Calculated properties

GGA-PBEsol predicts that MgZnV2F10 (C2) has an average volume per atom of 12.3 Å3/atom. GGA-PBEsol gives Co3Al2GeO8 (Imm2) (-1.5% uniaxial strain along [100]) a magnetic moment of 0.10 μB/atom. GGA-PBEsol gives Pb3S2Se (Immm) (+1.5% uniaxial strain along [100]) an E_strain of 1.143 meV per atom and a σ (uniaxial, tension positive) of 0.920 GPa. r²SCAN predicts that Pt2Al3 (P-3m1) (at 10 GPa) has a lattice parameter along the a axis of 4.133 angstrom, a cell length c of 5.107 angstrom, a ρ of 10.35 g/cm3, a mean nearest-neighbour distance of 2.467 angstrom, a minimum first-shell distance around Al of 2.451 angstrom and a d_max from Al to its first coordination shell of 2.994 angstrom. In the lab, Pt2Al3 (Ni2Al3 type, P-3m1) at ambient pressure shows a = 4.207, c = 5.173 Å (powder XRD with LaB6 standard). In the lab, Pt2Al3 (phase not stated) at ambient pressure shows a density of 9.862 g/cm³ (phase stable below 1794 K, X-ray). MACE-MPA-0 (machine-learned potential) gives Sn2GeTe3 (P-3m1) a formation energy from the elements of -0.24 eV/atom. GGA-PBEsol gives PdNi3Ge2Si2 (Pm) (+1.6% biaxial strain in the (100) plane) a calculated band gap of 0.00 eV. PET-OMat-S (machine-learned potential) predicts that SnGe7Si2 (R3m) (+1.5% biaxial strain in the (0001) plane) has an E_strain of 4.441 meV per atom and a mean in-plane stress (negative in compression) of 1.906 GPa. rev-vdW-DF2 gives Ti3Hf3Al2C4 (P-3m1) (on the lattice of Ti3Nb3Al2C4) an electronic DOS in a window of about ±0.4 eV centered on the Fermi energy of 0.280 states/eV per atom.